Computed values

formula & space group & system & theory & remark & calculated band gap E$_{g}$ [eV] & lab value \\
\hline
CoPtSi2 & P21 & (001) surface, 4.7 Å film & RPBE & - & 0.00 & - \\
Pd$_{2}$Zn & Pnma & - & DFT (PBE) & - & 0.00 & - \\
AlNbO$_{4}$ (aluminum niobate) & Pnc2 & (010) surface plane, 11.5 Å film & DFT-LDA & - & 2.86 & - \\
Ba$_{2}$S$_{3}$ & I4$_{1}$md & (110) surface plane, 8.3 Å film & DFT-LDA & - & 2.02 & - \\
InAlPSb & P3m1 & - & MS2 & - & 0.51 & - \\
Hf$_{2}$Au & - & (110) surface slab, about 9 Å thick & DFT (PBEsol) & - & 0.00 & - \\
HfTe2 & P-3m1 & sheet, 5 layers & rev-vdW-DF2 & - & 0.00 & - \\
BaTe3 & P-421m & (100) surface, 7.9 Å film & HSE06 hybrid DFT & - & 1.73 & - \\
CdPbSSe & R3m & (11-20) surface, 6.1 Å film & HSE06@PBE & - & 2.73 & - \\
Ti$_{2}$O (dititanium oxide) & - & (10$\bar{1}$1) surface slab, about 11 Å thick, with Ag for the outermost Ti & DFT (PBE) & - & 0.00 & - \\
GaAl$_{3}$As$_{4}$ & P$\bar{3}$m1 & (11$\bar{2}$0) surface plane, 5.6 Å film & DFT (PBE) & doubtful: the gap is so narrow that the bands may be crossed or inverted & 0.06 & bulk Ga0.25Al0.75As (alloy, F-43m): band gap = 2.0 eV (300 K, indirect, Schottky barrier photoresponse) \\
chalcopyrite CuGaSe2 & I-42d & (110) surface, 10.1 Å film & DFT (PBE) & - & 0.91 & bulk CuGaSe2 (chalcopyrite, I-42d): band gap = 1.73 eV (low temperature) \\
Be & Cmcm & - & TPSS & - & 0.00 & Be (P63/mmc): band gap = 0 eV (a metal, no gap) \\
In4TeSSe2 & Cm & sheet, 2 layers & HSE06@PBE & - & 1.53 & - \\
NaCl (sodium chloride) & - & - & DFT-LDA & - & 4.79 & band gap = 8.5 eV (rock-salt, approximate) \\
CdZnTe$_{2}$ & P3m1 & (11$\bar{2}$0) surface plane, 6.6 Å film & DFT (PBEsol) & - & 1.92 & - \\